DFT results

| formula | symmetry | system | functional | remark | result | expt. |
|---|---|---|---|---|---|---|
| magnesium aluminum oxide spinel | - | - | RS-DDH | - | theoretical E$_{g}$ (direct) 8.801 eV | - |
| Mg$_{2}$ScTaO$_{6}$ | R3, #146 | - | DFT-r2SCAN | - | theoretical E$_{g}$ (direct) 5.056 eV | - |
| InGeS$_{3}$ | C2/m, #12 | -3% biaxial strain in (001), no Poisson relaxation | rVV10 | - | theoretical E$_{g}$ (direct) 0.933 eV | - |
| HRhS$_{2}$ | Pmn2$_{1}$, #31 | under biaxial strain of +1% in the (010) plane | rVV10 | - | theoretical E$_{g}$ (direct) 0.424 eV | - |
| CsCaP | P4/nmm, #129 | pressurized to 8 GPa | DFT-HSE06 | - | theoretical E$_{g}$ (direct) 2.281 eV | - |
| BaSe2 | I4/mcm | on the lattice of CaSe2 | DFT-HSE06 | - | theoretical E$_{g}$ (direct) 2.363 eV | - |
| Zn$_{3}$CdSSe$_{2}$Te | P1, #1 | +1.6% strain applied along the [001] axis | r2SCAN+SOC | - | theoretical E$_{g}$ (direct) 1.343 eV | - |
| Cd$_{2}$Hg$_{3}$STe$_{4}$ | Cm, #8 | -2.4% strain along the [010] axis, no transverse cell relaxation | DFT-HSE06 | - | theoretical E$_{g}$ (direct) 0.349 eV | - |
| Cd$_{2}$In$_{2}$O$_{5}$ | R3m, #160 | - | DFT-HSE06 | - | theoretical E$_{g}$ (direct) 1.604 eV; directional harmonic mean hole mass ⟨1/m$_{h}$*⟩⁻¹ 1.911 m_e | - |
| half-Heusler yttrium platinum antimonide | - | -2.25% strain along the [111] axis, no transverse cell relaxation | LDA (VWN) | doubtful: the gap is so narrow that the bands may be crossed or inverted | theoretical E$_{g}$ (direct) 0.145 eV | unstrained YPtSb (F-43m): band gap = 0.16 eV (high-temperature resistivity) |
| Sr4Bi2O | I4/mmm | - | DFT-HSE06 | - | theoretical E$_{g}$ (direct) 1.617 eV | - |
| VMnAl2 | F-43m | - | DFT-HSE06 | - | theoretical E$_{g}$ (direct) 0.670 eV | - |
| MgSc2GeO6 | R3 | - | DFT-HSE06 | - | theoretical E$_{g}$ (direct) 6.294 eV | - |
| wurtz-kesterite copper zinc silicon sulfide | - | - | SCAN+rVV10 | - | theoretical E$_{g}$ (direct) 2.077 eV | Cu2ZnSiS4 (wurtz-stannite, Pmn21): smallest direct gap = 3.39 eV (single crystal, E perpendicular to c, extrapolated to 0 K, piezoreflectance) |
| Sr4CdHgAs4 | Cm | +0.5% biaxial strain in the (001) plane | DFT-PBEsol | - | theoretical E$_{g}$ (direct) 0.265 eV | - |
| SnO$_{2}$ (stannic oxide) | Ama2, #40 | - | DFT-HSE06 | - | theoretical E$_{g}$ (direct) 4.116 eV | SnO2 (P42/mnm): band gap = 3.5 eV (n-type electrode) |
| CsNaCdS$_{2}$ | I$\bar{4}$m2, #119 | - | PBEsol+D3 | - | theoretical E$_{g}$ (direct) 1.733 eV | - |
| KAgC2 | P42/mmc | - | DFT-HSE06 | - | theoretical E$_{g}$ (direct) 3.819 eV | - |
| LiBaAs | P4/nmm | - | HSE03 | - | theoretical E$_{g}$ (direct) 0.674 eV | - |
| Cs$_{2}$Na$_{3}$LiSbAs | Pm, #6 | - | r2SCAN+D3(BJ) | - | theoretical E$_{g}$ (direct) 0.896 eV | - |
| Sr$_{4}$GeS$_{5}$ | I4, #79 | - | HSE12s | - | theoretical E$_{g}$ (direct) 3.494 eV; directional harmonic mean hole mass ⟨1/m$_{h}$*⟩⁻¹ 1.519 m_e | - |
| ScSnSbTe$_{4}$ | R3m, #160 | - | DFT-HSE06 | - | theoretical E$_{g}$ (direct) 0.695 eV | - |
| RbCl (rubidium chloride) | R3m, #160 | - | DFT-HSE06 | - | theoretical E$_{g}$ (direct) 6.002 eV | RbCl (rocksalt, Fm-3m): band gap = 8.2 eV (80 K, direct, Γ15(3/2)-Γ1 interband threshold, optical absorption) |
| LaAuSe$_{2}$ | Pnnm, #58 | -4.5% biaxial strain in (010), no Poisson relaxation | DFT-PBEsol | - | theoretical E$_{g}$ (direct) 1.135 eV | - |
| KLaSn$_{2}$O$_{6}$ | Imm2, #44 | constrained to the KLaTi$_{2}$O$_{6}$ lattice | GW (G0W0@PBEsol) | - | theoretical E$_{g}$ (direct) 5.065 eV | - |
| BiGaO$_{3}$ | Cm, #8 | - | HSEsol | - | theoretical E$_{g}$ (direct) 4.114 eV | - |
| GeSi$_{2}$ | P$\bar{3}$m1, #164 | - | evGW0@r2SCAN | - | theoretical E$_{g}$ (direct) 1.998 eV | - |
| SrCa$_{3}$O$_{4}$ | Pm$\bar{3}$m, #221 | +3% biaxial strain in (001), no Poisson relaxation | DFT-HSE06 | - | theoretical E$_{g}$ (direct) 4.907 eV | - |
| AgPbAsO4 | P-1 | - | DFT-HSE06 | - | theoretical E$_{g}$ (direct) 3.701 eV; directional harmonic mean hole mass ⟨1/m$_{h}$*⟩⁻¹ 2.183 m_e | - |
| Ga$_{2}$AlSb$_{3}$ | I$\bar{4}$m2, #119 | +3.6% strain applied along the [100] axis | DFT-HSE06 | - | theoretical E$_{g}$ (direct) 0.797 eV | - |
| Sr$_{3}$S$_{2}$Te | P$\bar{3}$m1, #164 | constrained to the Ba$_{3}$S$_{2}$Te lattice | DFT-PBEsol | - | theoretical E$_{g}$ (direct) 1.863 eV | - |
| SrHOBr | P6$_{3}$mc, #186 | - | vdW-DF2 | - | theoretical E$_{g}$ (direct) 4.144 eV | - |